DFT results

Q: What does r2SCAN give for ZrN [P63/mmc]?
A: The elastic stiffness constant C33 is 546.2 GPa, the elastic stiffness constant C44 is 111.2 GPa, the Hill-averaged Poisson ratio is 0.255, the speed of sound (longitudinal, polycrystalline) is 7.984 km/s, the polycrystalline transverse sound velocity is 4.579 km/s and the Θ_D (elastic) is 660.1 K.
In the lab, ZrN (B1, Fm-3m) shows a Debye temperature of 515 K (calorimetric, computed per mole of metal atoms only, low-temperature specific heat). In the lab, ZrN (Fm-3m) shows a Poisson's ratio of 0.22 (sound velocity).

Task: estimate the LDA result for LiCu2 [P6/mmm].
Answer: atomic volume 11.8 Å^3/atom

Q: What does PBEsol+D3 give for α-Ga2O3 (+0.75% uniaxial strain along [1-100])?
A: The theoretical lowest direct band-gap energy E_dir is 2.874 eV.
Experiment gives unstrained Ga2O3 (α (corundum), R-3c) a smallest direct gap of 5.3 eV.

Task: estimate the PBEsol result for ordered SnS0.75Se0.25 [R-3m] (on the lattice of Ge4S3Se).
Answer: average nearest-neighbor distance 2.685 angstrom and Sn-site bond length averaged over the 6 nearest neighbours 2.698 angstrom